trigonal Ge4Pb3Si (P3m1, #156), -0.75% uniaxial strain parallel to [1-100]
functional: DFT (PBEsol)
volume: 28.6 Å³ per atom

CoZnO2 (R-3m), started as C2/m
functional: rigid-ion Morse (force field)
volume: 9.3 Å³ per atom

orthorhombic Ag2Cu7NiPt2 (Pmm2, #25)
functional: EAM (force field)
volume: 12.9 Å³ per atom

B2 HgLa, -1.5% isotropic strain within the (001) plane
functional: DFT (r2SCAN)
volume: 29.4 Å³ per atom
measured: unstrained HgLa (Pm-3m): volume 28.85 Å³/atom (diffraction)

orthorhombic AgCrLa4O8 (Cmmm, #65)
functional: PBE+U
volume: 15.0 Å³ per atom

tetragonal As2BaNi2 (I4/mmm, #139), P = 16 GPa
functional: DFT (PBEsol)
volume: 16.3 Å³ per atom

rhombohedral Ga7PSb6 (R3m, #160)
functional: DFT (r2SCAN)
volume: 27.6 Å³ per atom

tetragonal AuPt (P4/mmm, #123)
functional: CHGNet 0.3.0 (machine-learned potential)
volume: 16.9 Å³ per atom